Calculated properties

* (110)-oriented InPdTiZr surface (No. 99), 8.5 Å film: HSE calculated band gap 0.0 eV
* (110)-oriented PaO₂ surface (No. 225), 9.5 Å film: HSE calculated band gap 0.0 eV
* (112̄0)-oriented CeBaN₂ surface (No. 194), 9.1 Å film: HSE calculated band gap 1.0 eV
* Sc3Rh (Pnma), (010) surface, 12.6 Å film: HSE12s calculated band gap 0.0 eV; vs lab value: bulk Sc3Rh (phase not stated): band gap 0 eV (a metal, no gap)
* (112̄0)-oriented Cu₂BaSe₂ surface (No. 164), 8.3 Å film: MS-B86bl calculated band gap 1.1 eV; vs lab value: Cu2BaSe2 (Pnma): optical gap 1.8 eV (roughly, at room temperature, by optical transmission and diffuse reflectance, on a polycrystal)
* BSi₂As (No. 122): vdW-DF3-opt2 (remark: doubtful: the gap is so narrow that the bands may be crossed or inverted) calculated band gap 0.1 eV
* Ir₃Mn (No. 221): r²SCAN calculated band gap 0.0 eV
* Au₄Fe, (101)-oriented film, about 8 Å thick ({551} on the underlying cubic axes), with Cu for the outermost Au: HSE calculated band gap 0.0 eV
* (001)-oriented In₃Au₄Pd₂ surface (No. 15), 10.2 Å film: r²SCAN calculated band gap 0.0 eV
* Fr2AgAuCl6 (I4/mmm), (100) surface, 14.5 Å film: HSE calculated band gap 2.2 eV
* (100)-oriented Mo₄Sc₃ surface (No. 139), 6.3 Å film: AM05 calculated band gap 0.0 eV
* CsBrF₆ (No. 148): evGW0@PBEsol calculated band gap 7.7 eV
* (100)-oriented Zn₃CdO₄ surface (No. 121), 11.7 Å film: HSEsol calculated band gap 1.2 eV; vs lab value: Zn3CdO4 (alloy, P63mc): band gap 2.46 eV (film, near-band-edge luminescence)
* La₈P₄Se₃ (No. 12): r²SCAN calculated band gap 0.0 eV
* CoFeBaP₂ (No. 119): HSE12s calculated band gap 0.0 eV
* WLiNa₃O₅ (No. 2): N12-SX calculated band gap 5.3 eV